First-principles data

[r²SCAN] AgSr2F7 in #140: E_f = -2.93 eV per atom
[r²SCAN+rVV10] Ga5As4P in #82: E_f = -0.45 eV per atom
[r²SCAN] ZrInMgN3 in #156: E_f = -1.03 eV per atom
[r²SCAN+rVV10] AlC in #166: E_f = -0.13 eV per atom
[r²SCAN] Be2Rh3As in #164: E_f = -0.55 eV per atom
[r²SCAN] GeRuSiO6 in #113: E_f = -1.94 eV per atom
[r²SCAN+U] GaFe3K4O8 in #14: E_f = -1.85 eV per atom
[r²SCAN] Pr8Ru4O19 in P-4: E_f = -2.71 eV per atom
[r²SCAN+U] Co2Fe6VO8(PO4)3 in Pm: E_f = -2.01 eV per atom
[revTPSS] Fe3Al in Pm-3n: E_f = -0.10 eV per atom [measured: Fe3Al (Fm-3m): formation enthalpy = -78 kJ/mol (assessed experimental data)]
[r²SCAN] Sn9Ni3Co9Zr8Sc in #157: E_f = -0.50 eV per atom
[r²SCAN] NaAg3O2F2 in Pbam, no spin: E_f = -1.07 eV per atom
[r²SCAN+rVV10] PtLaPO in #11: E_f = -2.08 eV per atom
[r²SCAN+rVV10] FeCN3H6S2 in P-1: E_f = -0.37 eV per atom
[r²SCAN] Si3BN5 in #147: E_f = -1.24 eV per atom
[r²SCAN] MoMn3N4 in #194: E_f = -0.61 eV per atom